Crystal  Space group  Method  Remark  Formation energy [eV/atom]  experiment
Al3Cu5Ir4  P3m1, no. 156  MACE-MPA-0 (machine-learned potential)  -  -0.24  -
NiRu7  Fm-3m, no. 225  WC  doubtful: it includes the strain energy of another functional's geometry  0.15  -
MoSi2Ta5  P-4m2, no. 115  PET-OMat-S (machine-learned potential)  -  -0.30  -
C4H7N3Te2  P21/c, no. 14  r²SCAN+D3(BJ)  -  0.06  -
CrNb3C2N2  P3m1  PBEsol  -  -0.64  -
C16H10ZnN4O2  P-1, no. 2  LAK  doubtful: it includes the strain energy of another functional's geometry  -0.20  -
Ir4CoAl5  P4/mmm  PBEsol  -  -0.89  -
MoTi5  P6/mmm, no. 191  LDA  doubtful: it includes the strain energy of another functional's geometry  0.05  -
Cu5Ru3Ti8  P4mm, no. 99  HSE06  -  -0.18  -
Ni3O7Zn  R-3, no. 148  AM05  doubtful: it includes the strain energy of another functional's geometry  -0.84  -
AlCu3Ni3Ru  R3m, no. 160  r2SCAN  -  0.00  -
GaInTe3  R3m, no. 160  SevenNet-l3i5 (machine-learned potential)  doubtful: it includes the strain energy of another functional's geometry  -0.20  -
HfLa2Li2Pt4Zr  C222, no. 21  r²SCAN+SOC  -  -0.90  -
AlCo2Mn  P42/mmc, no. 131  PBEsol  -  -0.31  AlCo2Mn (alloy, Pm-3m): formation enthalpy -110.4 kJ/mol (298 K, high-temperature direct synthesis calorimetry)
Ag2Al3Co  P4/mmm, no. 123  PBEsol  -  -0.25  -
HfMo2N5Ti2  R3m, no. 160  SevenNet-l3i5 (machine-learned potential)  -  -1.12  -